Simulation summary

Calculations on BaInO6I [#149] with r2SCAN yield an average volume per atom of 16.2 A^3/atom. Calculations on ScCo2Ag [#123] with HSE06 (remark: doubtful: it includes the strain energy of another functional's geometry) yield an E_form of -0.03 eV atom⁻¹. With HSE06, we obtain for Sc3In2Al2N7 [R-3m] (+1% biaxial strain in the (0001) plane) a strain component in the direction normal to (0001) of -0.396 %. Calculations on LiK2AlCl6 [#225] with PBEsol yield a static dielectric constant ε_0 of 12.9. With rVV10, we obtain for FeNi3 [#123] (remark: not the ground state) an average volume per atom of 11.3 A^3/atom. Measurements on FeNi3 (Pm-3m) find a volume of 11.14 Å³/atom (diffraction). Calculations on Ti5Te [Cmmm] (at 4 GPa) with PBEsol yield a softest optical mode frequency at q = 0 (negative if unstable) of 133.4 cm^-1. With SevenNet-l3i5 (machine-learned potential), we obtain for Cs2AgCl [#123] a softest optical mode frequency at q = 0 (negative if unstable) of 29.47 cm^-1. Calculations on ordered W0.5Mo0.5Te1.75Se0.25 [#6] with r²SCAN+rVV10 yield a CBM effective mass of 0.88 m₀.